DFT results

Crystal & Symmetry & Case & Functional & Remark & Result & measured \\
\hline
white tin (Sn) & - & +3% equibiaxial strain in (001), other strain components zero & CHGNet 0.3.0 (machine-learned potential) & - & energy relative to the unstrained cell 11.79 meV/atom; mean in-plane stress, positive in tension 1.950 GPa & - \\
Al2 C3 Hf5 & R-3m & - & SevenNet-l3i5 (machine-learned potential) & - & lowest optical phonon at the zone centre (negative if imaginary) 37.69 cm⁻¹ & - \\
Al1 Ga1 N2 & R3m & - & PBEsol & - & volume 11 Å³/atom & - \\
zincblende AlP & - & - & PBE & - & bulk modulus 82 GPa & bulk modulus 95 GPa \\
Fe1 Ni1 Pd1 Pt1 & Pmmm & uniaxial [001] strain of +2% & PBE & - & net magnetic moment 1.2 μB/atom & - \\
Ag1 Cu4 Ni1 Sn2 & Amm2 & - & MACE-MPA-0 (machine-learned potential) & - & shear modulus (Hill average) 31.56 GPa; Young's modulus (Hill average) 85.97 GPa & - \\
Mn2SnTiO6 & R3 & - & LAK & - & net magnetic moment 0.0 μB/atom & - \\
Hg3Bi2 & Pn-3m & - & LAK & doubtful: it includes the strain energy of another functional's geometry & formation energy 0.5 eV/atom & - \\
Cd4SnGeSi2N8 & P1 & - & PET-OMAD-S (machine-learned potential) & - & shear modulus (Hill average) 68.77 GPa; Young's modulus (Hill average) 179.8 GPa; Poisson's ratio (Hill average) 0.307; longitudinal speed of sound in a polycrystal 6.180 km/s; transverse speed of sound in a polycrystal 3.260 km/s; elastic Debye temperature 461.7 K & - \\
Al1 Co2 Ni1 & P2$_{1}$/m & - & PET-OMat-S (machine-learned potential) & - & lowest optical phonon at the zone centre (negative if imaginary) 129.5 cm⁻¹ & - \\
Os1 Se2 & Pa-3 & - & PBE & - & volume 18 Å³/atom & volume 17.52 Å³/atom (diffraction) \\
As1 Ga2 P1 & P-4m2 & (100) biaxial strain, ε = +0.5% & PBEsol & - & calculated smallest direct gap 0.954 eV & GaP0.5As0.5 (alloy, F-43m): smallest direct gap 2.04 eV (polycrystal, 1e+17 carriers per cm³, 300 K, electroreflectance) \\
Ca1 O6 Pb1 Zr2 & P4/mmm & - & r2SCAN & doubtful & hole mass (harmonic mean over directions) 0.536 m_e & - \\
hunchunite (Au$_{2}$Pb) & - & (110) biaxial strain, ε = +3.6% & LDA & without LO-TO splitting & highest zone-center phonon frequency 201 cm-1 & - \\
Ba1 O5 Zr2 & C2/m & - & rigid-ion Morse (force field) & - & shear modulus (Hill average) 66.47 GPa; Young's modulus (Hill average) 170.1 GPa; Poisson's ratio (Hill average) 0.280; longitudinal speed of sound in a polycrystal 6.338 km/s; transverse speed of sound in a polycrystal 3.506 km/s; elastic Debye temperature 468.0 K & - \\
Au1 Bi2 In2 & I4mm & - & LDA & - & formation energy 0.0 eV/atom & - \\
δ-Ni$_{2}$Al$_{3}$ & P-3m1 & - & r2SCAN & without LO-TO splitting & highest zone-center phonon frequency 384 cm-1 & - \\
F10 Fe1 Ga2 Mn1 & C2/m & - & PBE & without LO-TO splitting & highest zone-center phonon frequency 580 cm-1 & - \\
MnPC & Pmm2 & - & PBE & - & calculated band gap 0.0 eV & - \\
Mg1 O4 Zn3 & Cm & uniaxial [001] strain of +1% & PBE & - & hole mass (harmonic mean over directions) 0.652 m_e; energy relative to the unstrained cell 0.439 meV/atom; uniaxial stress, positive in tension 1.097 GPa & - \\
Al1 Ga2 P3 & P3m1 & - & HSE06@PBE & - & calculated smallest direct gap 2.601 eV & - \\
Be1 Mg1 O2 & P3m1 & - & HSE06 & - & calculated smallest direct gap 5.543 eV & - \\
wurtzite GaN & - & uniaxial [0001] strain of +2% & r2SCAN+D3(BJ) & - & calculated smallest direct gap 2.326 eV & unstrained GaN (wurtzite, P63mc): band gap 3.42 eV (300 K) \\
Ge3 Ni8 Si1 & P-6m2 & - & PBEsol & - & volume 11 Å³/atom & - \\
F3 In1 & Pm-3m & (110) biaxial strain, ε = -3% & PBE & without LO-TO splitting & highest zone-center phonon frequency 628 cm-1 & - \\
fluorite-type CoSi$_{2}$ & Fm-3m & (111) biaxial strain, ε = -0.75% & AM05 & - & density of states within about 0.2 eV of the Fermi level 0.333 states/eV per atom; mean Fermi velocity 7.637 10⁵ m/s & - \\
MoReS2Se2 & P-6m2 & - & PBE & - & density of states within about 0.2 eV of the Fermi level 0.381 states/eV per atom & - \\
Ge1 Si1 & P-6m2 & - & GW (G0W0 from PBE) & - & calculated smallest direct gap 0.991 eV & - \\
Bi2 Ge2 Te5 & Cm & (100) biaxial strain, ε = -1% & PBE & - & lattice constant a 13.78 Å; lattice constant b 6.152 Å; lattice constant c 9.661 Å; density 6.672 g/cm³; mean distance to the nearest neighbour 2.882 Å; shortest distance from Te to its first shell of neighbours 2.753 Å & unstrained Bi2 Ge2 Te5 (trigonal, P-3m1): density 7.28 g/cm³ (87 K, from X-ray cell) \\
Li1 Pd1 & P-6m2 & - & r2SCAN & - & volume 14 Å³/atom & volume 13.70 Å³/atom (diffraction) \\
SnCd2Te3 & I4/mmm & - & PBEsol & - & volume 28 Å³/atom & - \\
As1 Bi1 Ge1 Hg1 & R3m & - & PBE & - & density 7.294 g/cm³; mean distance to the nearest neighbour 2.673 Å; lattice constant a 4.343 Å; mean distance from the As site to its 4 nearest neighbours 2.624 Å & - \\